First-principles data

With r2SCAN, we obtain for HfZr<sub>3</sub>Ti<sub>2</sub>N<sub>6</sub> (#164) a volume of 11.1 Å³/atom.
With PBEsol, we obtain for AlAu (#164) (2/2 superlattice) a volume of 16.7 Å³/atom.
Calculations on KTlS<sub>3</sub> (#36) with GW (G0W0 from HSE06) yield a computed smallest direct gap of 2.316 eV.
With PBEsol, we obtain for Cs4H3F (I4/mmm) a volume of 29.2 Å³/atom.
Calculations on TiHfSb (#139) with PET-MAD-S 1.6 (machine-learned potential) yield a shear modulus (Hill average) of 39.75 GPa, a Young's modulus (Hill average) of 104.6 GPa, an elastic constant C11 of 120.2 GPa, an elastic constant C12 of 75.44 GPa, an elastic constant C13 of 65.89 GPa and an elastic constant C33 of 221.6 GPa.
With r2SCAN+D3(BJ), we obtain for bcc sulfur(VI) fluoride (external pressure of 4 GPa) (remark: without LO-TO splitting) a highest zone-center phonon frequency of 889 cm-1.
Calculations on NaLiMgTe2 (I-4m2) with SCAN+rVV10 yield a hole mass (harmonic mean over directions) of 0.572 m_e.
When BaCu2S2 (Pnma) is measured, the volume is 19.51 Å³/atom (diffraction). With PBEsol, we obtain for BaCu2S2 (I41/amd) a volume of 24.0 Å³/atom.
Calculations on SnHg<sub>3</sub>Se<sub>2</sub>Te<sub>2</sub> (#42) with r2SCAN yield a formation energy of -0.16 eV/atom.
Calculations on Co5Ni (P4/mmm) with PBEsol yield a formation energy of 0.01 eV/atom.
With HSE06, we obtain for CdGaAsSe (#160) (cell parameters taken from CdGaAsS) a computed smallest direct gap of 1.334 eV.
Calculations on LaSc2InN (P4/mmm) with r2SCAN yield a resistivity times mean free path, ρλ (along c) of 23.96 10⁻¹⁶ Ω m².